## Sc2Ni2O7 (space group Fd-3m, #227)
PET-OMAD-S (machine-learned potential) results
volume: 9.5 Å³/atom

## Cu6Si2O7 (space group C2/m)
GW (G0W0 from r²SCAN) results
calculated band gap: 1.26 eV

## GdPdSn2 (space group P4/nmm, #129)
PBEsol+DMFT results
largest lasting moment of a d shell in the paramagnet: 0.020 μB
largest instantaneous moment of a d shell: 0.719 μB
mass enhancement of the quasiparticles: 1.006

## Sb2SnTeSe4 (space group P1)
OFR2 results
hole mass (harmonic mean over directions): 0.583 m_e

## Mg3Hg4Se2Te5 (space group R3m, #160), -0.8% uniaxial strain along [0001]
DFT-PBEsol results
energy relative to the unstrained cell: 0.317 meV/atom
uniaxial stress, positive in tension: -0.387 GPa

## Y2Zr2S7 (space group C2/m, #12)
DFT-r2SCAN results
formation energy: -1.94 eV/atom

## Mg6MnAs2 (space group P-62m, #189), +0.75% uniaxial strain along [0001]
DFT (LDA) results
density of states within about 0.2 eV of the Fermi level: 0.655 states/eV per atom
spin polarisation near the Fermi level: -47.59 %
largest spin moment on one atom: 3.241 μB

## C12H30I4N2 (space group C2/m, #12), at 3 GPa
HISS+SOC results
remark: doubtful
hole mass (harmonic mean over directions): 3.106 m_e

## PtCo2Ni2Al5 (space group R3m, #160)
DFT-HSE06 results
remark: doubtful: it includes the strain energy of another functional's geometry
formation energy: -0.80 eV/atom

## alpha-cristobalite GeO2 (space group P41212), -1% uniaxial strain along [100]
DFT-r2SCAN results
volume: 14.6 Å³/atom
experiment: unstrained GeO2 (P42/mnm): volume = 9.21 Å³/atom (diffraction)

## Al6N5As (space group R3, #146), +1% biaxial strain in the (0001) plane, other dimensions held
DFT-r2SCAN results
electron effective mass: 0.26 m_e

## LiAlO2 (lithium aluminate) (space group P6_3/mmc, #194), at 8 GPa
optB88-vdW results
calculated smallest direct gap: 4.432 eV